First-principles data

DFT (LDA) predicts that BAs (boron arsenide) [P6$_3$/mmc, No. 194] has an atomic volume of 17.6 Å^3/atom. Measurements on BAs (F-43m) find a volume of 13.63 Å³/atom (diffraction).
MACE-MPA-0 (machine-learned potential) predicts that GeTaCSn [Pmm2, No. 25] (remark: doubtful: it relaxed to a cell whose proportions differ from the given one's by over 8%) has an atomic volume of 19.8 Å^3/atom.
DFT-r2SCAN predicts that Ge2In2STe4 [Cm] has an atomic volume of 29.9 Å^3/atom.
DFT (LDA) predicts that vacancy-ordered double perovskite cesium hexachlorostannate has an atomic volume of 28.0 Å^3/atom. In experiments on Cs2SnCl6 (Fm-3m), the volume is 30.97 Å³/atom (diffraction).
PET-OMat-S+D3(BJ) (machine-learned potential) gives Sn$_3$SSe$_5$ [P3m1, No. 156] an atomic volume of 25.1 Å^3/atom.
MACE-MPA-0 (machine-learned potential) predicts that Al4Sb3P [P-43m] (+2% uniaxial strain along [111]) has an atomic volume of 27.5 Å^3/atom.
DFT-PBE gives Ti$_2$AgCu$_3$Al$_2$ [Pm, No. 6] ((010) in-plane biaxial strain of -4.5%) an atomic volume of 14.0 Å^3/atom.
PET-MAD-S 1.6 (machine-learned potential) predicts that HfZrN2 [P-6m2] has an atomic volume of 11.8 Å^3/atom.
PET-OMat-S (machine-learned potential) predicts that NaAgB$_2$Se$_4$ [I422, No. 97] has an atomic volume of 19.3 Å^3/atom.
DFT-r2SCAN gives Pd [Fm-3m] an atomic volume of 14.9 Å^3/atom. Experiment gives Pd (Fm-3m) a volume of 14.71 Å³/atom (diffraction).
MACE-MPA-0 (machine-learned potential) gives Ru$_3$RhAl$_4$ [P4/mmm, No. 123] (P4/mmm ordered phase, 50% dissimilar pairs) an atomic volume of 13.6 Å^3/atom.
DFT-PBE predicts that Ga2AlPAs2 [Imm2] (+2.4% uniaxial strain along [001]) has an atomic volume of 22.9 Å^3/atom.
PET-OMAD-S (machine-learned potential) gives Au$_2$Ag$_7$Sn$_3$ [Amm2, No. 38] an atomic volume of 18.8 Å^3/atom.
DFT (LDA) predicts that PdCuCoSn [P3m1, No. 156] has an atomic volume of 15.3 Å^3/atom.
DFT-PBEsol predicts that MnNbO$_2$S$_2$ [Pm, No. 6] (at 8 gigapascals) has an atomic volume of 13.1 Å^3/atom.
GFN1-xTB (tight binding) predicts that TiO2 [P3221] (+1.6% uniaxial strain along [1-100]) has an atomic volume of 17.1 Å^3/atom. Experimentally, unstrained TiO2 (P42/mnm) has a volume of 10.41 Å³/atom (diffraction).